{"compound": "V2CrFe", "space_group": "Fm-3m", "method": "r2SCAN", "cell volume per atom [Å³/atom]": 13}
{"compound": "Cd2In3Sn3O12", "space_group": "R3", "method": "r2SCAN", "cell volume per atom [Å³/atom]": 13}
{"compound": "Hf6BTe2", "space_group": "P-62m", "method": "r2SCAN", "cell volume per atom [Å³/atom]": 20}
{"compound": "YScO3", "space_group": "R3c", "method": "r2SCAN", "cell volume per atom [Å³/atom]": 13}
{"compound": "DyRu2Si2", "space_group": "I4/mmm", "method": "r2SCAN", "cell volume per atom [Å³/atom]": 16, "experimental value": "volume 16.04 Å³/atom (diffraction)"}
{"compound": "NH4Li3CaLu3BeF17", "space_group": "R3", "method": "r2SCAN", "cell volume per atom [Å³/atom]": 11}
{"compound": "CaHfO3", "space_group": "R-3", "method": "r2SCAN", "cell volume per atom [Å³/atom]": 13}